Computed values

ScGeBiTe4 in R3m, rhombohedral, atomically thin sheet, 1 layer | DFT-r2SCAN | hole eff. mass (directional harmonic avg.) 0.393 m₀
tantalum(III) nitride in I41md, tetragonal | DFT-PBE | elastic stiffness c44 232.6 GPa | ν_VRH 0.199 | polycrystalline longitudinal sound velocity 6.739 km s⁻¹ | transverse acoustic velocity v_T in polycrystalline form 4.130 km s⁻¹ | Debye temperature from elastic wave velocities 611.6 K
ordered Mg0.5Zn0.5O in R-3m, rhombohedral | DFT-PBE (remark: doubtful: it includes the strain energy of another functional's geometry) | ΔE_f -2.10 eV/atom
NbVN2(11-20) slab in P3m1, trigonal, 4.6 Å film | MACE-MPA-0 (machine-learned potential) | specific surface energy 1.28 J m⁻²
α-cristobalite silicon(IV) oxide(1 0 0) slab, 5.1 Å film | non-SCC DFTB (tight binding) | specific surface energy 0.88 J m⁻²; vs observed: SiO2 (amorphous): mean surface energy 0.27 J/m² (surface enthalpy)
CaBi2 in Cmcm, orthorhombic | DFT-PBE | ΔE_f -0.55 eV/atom
ordered Si1.5Ge1.5N4 in C2, monoclinic | MACE-MPA-0 (machine-learned potential) | compression modulus 210 GPa
yttrium oxide chloride in P4/nmm, tetragonal, neutral vacant yttrium site, 24-atom cell | DFT-PBEsol | M_tot per cell 3 μB | maximum local spin moment 0.387 μB
InSb3Se3S3, sheet | HSEsol | calculated band gap E_g 1.15 eV
NiSbS in P213, (001) surface, 5.9 Å film | DFT-PBEsol | density of states N(E) averaged over approximately E_F ± 0.2 eV 0.616 states/eV per atom
CdHgZnTe3 in Imm2, orthorhombic | PET-MAD-S 1.6 (machine-learned potential) | compression modulus 41 GPa
B1 silver monochloride(0 0 1) slab, 8.4 Å film | PET-OMat-S (machine-learned potential) | specific surface energy 0.12 J m⁻²
GaAl4P3As2 in Imm2 | PET-MAD-S 1.6 (machine-learned potential) | modulus of rigidity (Hill average) 44.37 GPa | Young's modulus (Voigt–Reuss–Hill average) 110.8 GPa | ν_VRH 0.249 | Vickers hardness (empirical model) 6.700 GPa | polycrystalline longitudinal sound velocity 6.380 km s⁻¹ | transverse acoustic velocity v_T in polycrystalline form 3.689 km s⁻¹
Hf2CO in R-3m, rhombohedral, neutral vacant hafnium site, 28-atom cell | DFT-PBEsol | density of states N(E) averaged over approximately E_F ± 0.4 eV 0.248 states/eV per atom
ordered Al0.75In0.25As in P-43m, cubic | PW91 | E_mix (ref. InAs and AlAs, both F-43m) 11.72 meV/atom
TaWS4 in C2/m, sheet, 2 layers | DFT-PBE | work function 5.82 eV
β-nickel monohydride(1 1 0) slab, 3.9 Å film | DFT-r2SCAN | calculated band gap E_g 0.00 eV
α-cristobalite germanium(IV) oxide(0 0 1) slab in P41212, tetragonal, 14.4 Å film | HSE06@PBE | calculated band gap E_g 4.11 eV; vs observed: bulk GeO2 (rutile, P42/mnm): optical gap 5.35 eV (direct-allowed transition)
CdCuGe in Ima2, orthorhombic | DFT-PBE | calculated band gap E_g 0.00 eV
ordered GeS0.5Te0.5(0 1 0) slab in Cm, monoclinic, 13.9 Å film | DFT-PBEsol (remark: doubtful: the cells may differ in a second way, such as a distortion that only some of them made, so their differences needn't come from the stated change) | calculated minimum vertical band gap 0.642 eV
Sn3Ge5S4Se4 in Pm, sheet, 1 layer | rev-vdW-DF2 | electron effective mass 0.22 m₀
GaAlAsSb in P3m1, (11-20) surface, 6.3 Å film | DFT-PBE | valence band maximum below the vacuum level 5.05 eV
zirconium(IV) telluride in P-3m1, trigonal, atomically thin sheet, 5 layers | PBE+D3(BJ) | density of states N(E) averaged over approximately E_F ± 0.2 eV 0.338 states/eV per atom
Ti6AlSiC4 in P-6m2, hexagonal | DFT (LDA) | density of states N(E) averaged over approximately E_F ± 0.4 eV 0.318 states/eV per atom
NaBiH6 in R-3, under -1.5% of biaxial strain in the (0001) plane | revPBE+D3(BJ) (remark: doubtful: it relaxed to a cell whose proportions differ from the given one's by over 8%) | density of states N(E) averaged over approximately E_F ± 0.4 eV 0.046 states/eV per atom
YSc2N3 in Cmcm, (001) surface, 4.7 Å film | DFT-PBE | conduction band minimum below the vacuum level 2.39 eV
NiAs-type zirconium monotelluride in P63/mmc, hexagonal, lead substituting for zirconium, 1 in 18 | DFT-PBEsol | density of states N(E) averaged over approximately E_F ± 0.4 eV 0.496 states/eV per atom
α-cristobalite-like carbon dioxide | HSE06@PBE | calculated minimum vertical band gap 9.147 eV
Cs3P2Cl9 in P-3m1, trigonal, neutral vacant phosphorus site, 28-atom cell, from the pure elements | DFT-r2SCAN | E_f 2.92 eV
zinc telluride in F-43m, cubic | DFT-r2SCAN | calculated band gap E_g 2.16 eV; vs observed: band gap 2.39 eV (2 K)
ScPb2NbO6 in Amm2, orthorhombic, neutral vacant oxygen site (next to 1 Nb), 30-atom cell, from the pure elements | MACE-MPA-0+D3(BJ) (machine-learned potential) | E_f 4.93 eV
epsilon-iron monosilicide in P213, cubic, neutral vacant silicon site, 32-atom cell, Fe-rich | DFT-PBEsol | E_f 2.08 eV